{"compound": "monoclinic ZrO2", "system": "uniaxially strained by -1.2% along [010]", "method": "PET-OMat-S (machine-learned potential)", "volume [Å³ per atom]": 12.0, "measured": "unstrained ZrO2 (P21/c): volume 11.73 Å³/atom (298 K, diffraction)"}
{"compound": "Ca3Al4Cd2 intermetallic", "space_group": "#189", "method": "DFT-r2SCAN", "volume [Å³ per atom]": 23.4}